Simulation summary

Experimentally, AlLuO3 (hexagonal) has a static permittivity of 10 (film, accumulation capacitance).
Task: estimate the r²SCAN+D3(BJ) result for AlLuO3 (P-6m2).
Answer: static permittivity 10.0

Task: estimate the DFT (PBEsol) result for HgLi2Se2 (I4/mmm) (remark: doubtful).
Answer: static permittivity 11.4

Task: estimate the r2SCAN meta-GGA result for SnCd4Se5 (I-4) (+3% biaxial strain in the (001) plane).
Answer: static permittivity 12.3

Q: What does r2SCAN meta-GGA give for GeMoN4Na2 (I-4)?
A: The static permittivity is 12.5.

Task: estimate the r2SCAN meta-GGA result for Al2S3 (Cc).
Answer: static permittivity 7.2

Task: estimate the DFT (PBEsol) result for BeS2Se2Zn3 (Cmm2) (+0.5% (001) biaxial strain).
Answer: static permittivity 9.3

Q: What does r2SCAN meta-GGA give for Al4GeO8 (C2/m) (uniaxial strain ∥ [100]: +2%, transverse dimensions constant)?
A: The static permittivity is 8.5.

Q: What does DFT (PBEsol) give for F2MgSSr (P4mm)?
A: The static permittivity is 8.1.

Task: estimate the DFT (PBEsol) result for AlBGa4N6 (R3) (+2% [0001] uniaxial strain).
Answer: static permittivity 10.6

In the lab, unstrained AlCuSe2 (I-42d) shows a static permittivity of 8.28 (in the basal plane, polarised infrared reflectivity).
Q: What does r2SCAN meta-GGA give for chalcopyrite AlCuSe2 (I-42d) (-1% (100) biaxial strain)?
A: The static permittivity is 8.8.

Task: estimate the r2SCAN meta-GGA result for BaBiFMg (P4/nmm) (+1% (001) biaxial strain).
Answer: static permittivity 16.0

Q: What does DFT (PBEsol) give for Br6LiRbTe (P312) (cell parameters taken from RbLiTeCl6)?
A: The static permittivity is 8.7.